DFT results

1. 6H-zinc(II) sulfide, -1% biaxial strain parallel to (10-10): PBEsol calculated direct band gap 2.133 eV; vs experiment: unstrained ZnS (6H, P63mc): band gap = 3.84 eV
2. CsAlAsH (P3m1), +1.6% biaxial strain in the (0001) plane: PBEsol calculated direct band gap 1.611 eV
3. CdMg3Se6Zn2 (Cm): HSE06 calculated direct band gap 2.716 eV
4. CsHgSe3Y (Cmcm), under uniaxial strain of +1.5% in the [010] direction, other dimensions fixed: M08-HX calculated direct band gap 4.538 eV; vs experiment: unstrained CsHgSe3Y (orthorhombic, Cmcm): band gap = 2.54 eV (single crystal, (001) face, measured on (001) crystal face)
5. hexagonal tungstic oxide (P6/mmm), +3.38% shear deformation between [1-100] and [0001]: evGW0@PBEsol calculated direct band gap 2.348 eV; vs experiment: unstrained WO3 (P21/c): smallest direct gap = 3.5 eV (direct optical gap, photoelectrochemical)
6. CdMg2Se5Zn2 (I-4m2), uniaxially strained by +3.6% along [100]: HSE06 calculated direct band gap 2.450 eV, strain energy Es 5.556 meV/atom, applied uniaxial stress (σ > 0 for tension) 2.003 GPa
7. GeHf2O8Zr (Cmmm): PBEsol calculated direct band gap 2.421 eV
8. copper indium ditelluride (Pmn2_1), +3% biaxial (001) strain at constant perpendicular cell length: HSE06 calculated direct band gap 0.343 eV, strain energy Es 15.09 meV/atom, average in-plane stress (σxx + σyy)/2 (tensile > 0) 2.434 GPa; vs experiment: unstrained CuInTe2 (I-42d): band gap = 0.95 eV
9. C10H10Cl2ZnN6O2 (P-1), fixed C10H10Cl2HgN6O2 cell: LDA calculated direct band gap 2.334 eV
10. FH5Rb2Sn (I4mm): PBEsol+D3(BJ) calculated direct band gap 2.035 eV
11. AlIn2N3 (P3m1), under uniaxial strain of +1.5% in the [0001] direction, other dimensions fixed: HSE06@PBE calculated direct band gap 1.189 eV
12. I6Pb5Te2 (C2/m): HSEsol calculated direct band gap 1.887 eV
13. vacancy-ordered double perovskite rubidium hexachloroplatinate(IV), +0.5% biaxial strain parallel to (001): PBEsol calculated direct band gap 1.796 eV
14. CsRb2PO4 (I-42m): HSE06 calculated direct band gap 5.075 eV
15. At2Cl2Cs2Ge (I4/mmm), fixed Cs2SnCl2At2 cell: r²SCAN calculated direct band gap 1.837 eV
16. SrNb2O6 (P-31m), -0.8% biaxial strain in the (0001) plane: DD-r2SCANH calculated direct band gap 6.343 eV; vs experiment: unstrained SrNb2O6 (P21/c): band gap = 4.18 eV (powder, UV-vis diffuse reflectance absorption edge)